Calculated properties

| Crystal | Symmetry | Case | experimental value | Method | Remark | Formation energy per atom [eV per atom] |
|---|---|---|---|---|---|---|
| trigonal PdPtS2 | No. 164 | - | - | DFT (r2SCAN) | - | -0.2 |
| TiNiCuZn | P4mm | - | - | PW91 | doubtful: it includes the strain energy of another functional's geometry | -0.2 |
| monoclinic Cd6MgSeTe6 | No. 8 | - | - | DFT (PBEsol) | doubtful: it includes the strain energy of another functional's geometry | -0.4 |
| orthorhombic perovskite calcium manganese oxide | - | - | formation enthalpy = -1238 kJ/mol (powder) | DFT (LDA) | not the ground state | -2.7 |
| monoclinic InAl5P3As3 | No. 8 | - | - | PET-MAD-S 1.6 (machine-learned potential) | - | -0.6 |
| rhombohedral YInGa2O6 | No. 146 | - | - | DFT (r2SCAN) | doubtful: it includes the strain energy of another functional's geometry | -2.4 |
| cubic TiNi2Al | No. 225 | - | - | DFT (PBEsol) | - | -0.6 |
| WZ aluminium arsenide | - | - | AlAs (F-43m): formation enthalpy = -116.3 kJ/mol (298.15 K) | LDA+SOC | doubtful: it includes the strain energy of another functional's geometry | -0.5 |
| Li2AgIn | F-43m | - | - | DFT (PBEsol) | - | -0.3 |
| orthorhombic ZnSiH6 | No. 74 | - | - | DFT (PBEsol) | doubtful: it includes the strain energy of another functional's geometry | 0.1 |
| SrBiS2F | P4/nmm | - | - | PBE+D3(BJ) | - | -1.9 |
| MgH2SO5 | C2/c | - | formation enthalpy = -1602.1 kJ/mol (kieserite, 298 K) | PW91 | doubtful: it includes the strain energy of another functional's geometry | -1.7 |
| rhombohedral GeBiSbSe4 | No. 160 | - | - | DFT (r2SCAN) | doubtful: it includes the strain energy of another functional's geometry | 0.0 |
| Li3Pd | I4/mmm | - | - | DFT (r2SCAN) | - | -0.3 |
| cubic MnLi | No. 221 | - | - | DFT (r2SCAN) | doubtful: it includes the strain energy of another functional's geometry | 0.2 |
| orthorhombic Sr2Gd2Pd5P5 | No. 63 | - | - | PBE+U | - | -1.0 |
| TiZr3Se4Te4 | P3m1 | - | - | SevenNet-l3i5 (machine-learned potential) | doubtful: it includes the strain energy of another functional's geometry | -1.0 |
| LaLuO3 | P3m1 | - | - | DFT (PBE) | - | -3.4 |
| rhombohedral CaAg4Bi2 | No. 166 | - | - | DFT (r2SCAN) | doubtful: it includes the strain energy of another functional's geometry | -0.2 |
| Si4C3Ge | Pmm2 | - | - | SCAN | doubtful: it includes the strain energy of another functional's geometry | 0.4 |
| monoclinic Ni2AgCuSn4 | No. 10 | - | - | SevenNet-l3i5 (machine-learned potential) | - | -0.1 |
| orthorhombic Hf3TiSe8 | No. 25 | - | - | r²SCAN+D3(BJ) | doubtful: it relaxed to a cell whose proportions differ from the given one's by over 8% | -1.3 |
| rhombohedral Li2NbSbO6 | No. 146 | R3-ordered, unlike-pair fraction 77% | - | DFT (LDA) | - | -2.5 |
| cubic germanium(II) sulfide | No. 225 | - | GeS (Pnma): formation enthalpy = -0.358 eV/atom (298 K) | rVV10 | - | -0.4 |